Formula, Space group, Case, Theory, Remark, Result, measured
Na2SiO3, Cmc21, -, DFT-PBEsol, -, conduction-band effective mass 0.47 m_e, -
Nb6AlSb, Pm-3, 1 + 1 superlattice, OFR2, -, volume 17.6 Å^3/atom, -
Ca₂La₂Zn₂Al, R3m, "superlattice, 4/4 stacking", DFT-r2SCAN, -, formation energy -0.20 eV atom⁻¹, -
MgCu₂SnSe₂S₂, P2, "superlattice, 1/1 stacking", SCAN+rVV10, -, theoretical band gap 0.00 eV, -
B19 WIr, -, -, OFR2, doubtful: it includes the strain energy of another functional's geometry, formation energy -0.29 eV atom⁻¹, -
V₄Mo₂MnFe, Pmm2, -, DFT-r2SCAN, "doubtful: the cells may be in different spin or electronic states, so their differences needn't come from the stated change", DOS within ~0.4 eV of E_F 0.619 states/eV per atom, -
ZnInAsSe, R3m, -, HSE03, -, theoretical band gap 0.82 eV, -
MgFePdPt, Pmmm, "superlattice, 1/1 stacking", DFT-PBEsol, -, mean bond length at the Pd site for 12-fold coordination 2.743 angstrom, -
VCuAl, P4/nmm, -, PET-OMat-S (machine-learned potential), -, volume 13.5 Å^3/atom, -
TaNbSe2S2, Cm, 1 + 1 superlattice, r²SCAN+rVV10, doubtful: it includes the strain energy of another functional's geometry, formation energy -1.09 eV atom⁻¹, -
TiNbCo₄, F4̄3m, "superlattice, 1/1 stacking", PBEsol+DMFT, -, maximum PM-phase persistent d-shell moment 0.275 μ_B; largest instantaneous d-shell magnetic moment 1.770 μ_B; quasiparticle mass enhancement 1/Z 1.431, -
CoPt3, Pm-3m, -, DFT-r2SCAN, -, DOS within ~0.4 eV of E_F 0.793 states/eV per atom; spin polarization ratio near the Fermi energy -17.34 %; maximum site-projected spin moment 2.289 μ_B; atomic orbital magnetic moment (most magnetic element) 0.075 μ_B, "ordered moment 1.64 μB (Cu3Au type, for Co, atomically ordered)"
Ti₂MgZnGa₂, P6̄m2, "superlattice, 1/1 stacking", DFT-PBEsol, -, DOS within ~0.4 eV of E_F 0.566 states/eV per atom; G_VRH 72.48 GPa; VRH-averaged elastic modulus E 176.7 GPa; max. Γ phonon freq. (computed cell) 379.6 cm^-1; Poisson's ratio (Hill) 0.219; v_L (polycrystal) 5.937 km s⁻¹, -
Mg₃ZnSeSTe₂, Pm, "superlattice, 2/2 stacking", r²SCANh, -, theoretical band gap 2.47 eV, -
In₂Ag₃Au₃Sb₂, P2₁/m, "superlattice, 2/2 stacking", DFT-PBEsol, doubtful: it relaxed to a cell whose proportions differ from the given one's by over 8%, formation energy -0.04 eV atom⁻¹, -
TaWCo₈Cu₂, P4̄m2, "superlattice, 2/2 stacking", DFT-r2SCAN, -, magnetization M 0.91 μ_B/atom, -
CrWMn₂O₈, C2/m, "superlattice, 2/2 stacking", DFT-r2SCAN, doubtful, harmonic mean of the directional hole effective masses 1.476 m_e, -
Cu₂C₂N₂SeS, P3m1, "superlattice, 2/2 stacking", DFT-PBEsol, -, harmonic mean of the directional hole effective masses 0.620 m_e, -
CuAuS₂F₂, P2/m, "superlattice, 1/1 stacking", HSE06+D3(BJ), -, theoretical band gap 0.00 eV, -
PtPdGe, P4/nmm, -, SCAN, doubtful: it includes the strain energy of another functional's geometry, formation energy -0.54 eV atom⁻¹, -
HfSnTe4, P3m1, 1 + 1 superlattice, SOGGA, -, formation energy -0.43 eV atom⁻¹, -
BaTaO3, Pm-3m, -, DFT-r2SCAN, -, mass density 8.853 g/cc; nearest-neighbor distance averaged over all atoms 2.217 angstrom; unit-cell parameter a 4.096 angstrom; mean bond length at the Ta site for 6-fold coordination 2.048 angstrom, -
CoF2, P42/mnm, -, PET-OMat-S (machine-learned potential), -, volume 12.1 Å^3/atom, volume 11.68 Å³/atom (diffraction)
Pb₂Sn₄S₄TeSe, Cm, "superlattice, 1/1 stacking", DFT-r2SCAN, -, formation energy -0.45 eV atom⁻¹, -